We ran PBEsol on AuCuSn2 (Pnnm, orthorhombic) and found that its a is 5.225 Å, its cell length b is 7.285 Å, its cell length c is 4.300 Å, its mass density is 10.10 g/cm3, its mean NN distance is 2.670 Å and its minimum distance between any two atoms is 2.612 Å. We ran PBE+D3(BJ) on a Cl-for-Se substitution (ClSe) (site 4 of 6) in HfTaSe3Te (Pm, monoclinic) (1-in-12 replacement) and found that its density of states within about 0.4 eV of the Fermi energy is 0.447 states/eV per atom. When the cubic Cs3AlF6 (1 1 0) surface (Fm-3m, cubic) (thickness t = 9.8 Å) is calculated with PBEsol, the ionization potential is 6.7 eV. When CuBiOTe (P4/nmm, tetragonal) is calculated with PBE (remark: doubtful), the density of states within about 0.2 eV of the Fermi energy is 0.091 states/eV per atom. When Zn4SO3 (P3m1, trigonal) is calculated with MACE-MPA-0 (machine-learned potential), the E_f is -1.3 eV/atom. We ran PBE on CsYCdTe2Se (Cmcm) and found that its volume is 36 Å^3/atom. When the RuNi2Si6 (1 0 0) surface (I4/mmm, tetragonal) (thickness t = 7.8 Å) is calculated with r2SCAN, the density of states within about 0.2 eV of the Fermi energy is 0.397 states/eV per atom. When Pb2Cd2SeS3 (I4/mmm, tetragonal) is calculated with MACE-MPA-0 (machine-learned potential), the Debye characteristic temperature from elastic data is 216.3 K. When a S-for-P substitution (SP) in Y2PCl3 (P4/mmm, tetragonal) (1-in-4 replacement) is calculated with r2SCAN, the substitution energy E_sub is -2.2 eV. When Au (Im-3m, cubic) is calculated with PBEsol, the a is 3.242 Å, the mass density is 19.20 g/cm3, the mean NN distance is 2.807 Å and the minimum distance between any two atoms is 2.807 Å. Measurements on Au (Fm-3m) find a density of 19200 kg/m³, or 19.2 g/cm³ (approximate). We ran PBE+D3(BJ) on a sheet of SnO (Pmn21) (4 layers) and found that its calculated band gap E_g is 1.5 eV. Experimentally, SnO (P4/nmm) has an optical gap of 4.2 eV (nanostructure, 1 layer, electron energy-loss onset). When a neutral N vacancy (VN) in ZrN (I4/mmm, tetragonal) (Zr-rich chemical potentials, 32 atoms per supercell, biaxial ε_∥ = +3% in (001)) is calculated with PBE, the formation enthalpy is -0.4 eV. When the Ti2WSi6 (0 0 1) surface (C2/m, monoclinic) (thickness t = 9.1 Å) is calculated with PBEsol, the mean NN distance is 2.565 Å, the z_max − z_min of the slab's atomic positions is 7.794 Å and the minimum distance between any two atoms is 2.528 Å. We ran MACE-MPA-0 (machine-learned potential) on L12 Ni3Pd (Pm-3m, cubic) (remark: without LO-TO splitting) and found that its ω_max(Γ) is 241 cm⁻¹. We ran r2SCAN on Na2CdSiO4 (C2221) and found that its a is 7.831 Å, its cell length b is 8.204 Å and its cell length c is 7.039 Å. We ran HSE06@PBE on the (010) surface of HgZn3S4 (Cm) (5.9 Å film) and found that its ionization potential is 6.8 eV.